Computed values

r2SCAN gives AlGa2InAs4 (space group Amm2) a highest zone-centre vibration of the computed cell of 353.0 cm⁻¹ and an energy of mixing from In3AlAs4 and Ga3AlAs4 in the Amm2 structure of 17.90 meV/atom.
PBEsol gives Sn2RbCsBr6 (space group R32) a volume of 37.3 Å³/atom.
HSE06 predicts that NbTiGe (space group I4/mmm) (remark: doubtful: it includes the strain energy of another functional's geometry) has an energy of formation of -0.61 eV/atom.
PBEsol predicts that In4N3As (space group P3m1) (remark: without LO-TO splitting) has a top optical phonon of 530 cm-1.
rev-vdW-DF2 gives sulfur (space group Cmme) (at a pressure of 4 GPa) a volume of 20.6 Å³/atom. Experimentally, S (Fddd) at ambient pressure has a volume of 25.52 Å³/atom (diffraction).
r2SCAN predicts that CaAgGa3 (space group I-4m2) has a density of 5.971 g/cm³, a mean distance to the nearest neighbour of 2.679 Å, a lattice constant a of 4.257 Å, a lattice constant c of 10.96 Å and a mean distance from the Ag site to its 8 nearest neighbours of 2.810 Å.
PET-MAD-S 1.6 (machine-learned potential) predicts that Ga2S2Te (space group Cc) (ε_[100] = +1.5%, uniaxial) has a volume of 26.1 Å³/atom.
PET-OMat-S+D3(BJ) (machine-learned potential) gives CdCa2I6 (space group P-31m) a volume of 38.2 Å³/atom.
r2SCAN gives B4P3Sb (space group Amm2) (remark: without LO-TO splitting) a top optical phonon of 789 cm-1.
PBEsol gives PtTiSi (space group F-43m) a volume of 16.6 Å³/atom.
N12 predicts that Bi2CdCaCs2 (space group P-4m2) has an elastic constant C33 of 15.87 GPa, an elastic constant C44 of 5.01 GPa, a Poisson's ratio (Hill average) of 0.246, a longitudinal speed of sound in a polycrystal of 2.088 km/s, a transverse speed of sound in a polycrystal of 1.212 km/s and an elastic Debye temperature of 115.7 K.
WC gives W5ZrN6 (space group P-3m1) a density of states within about 0.4 eV of the Fermi level of 0.559 states/eV per atom.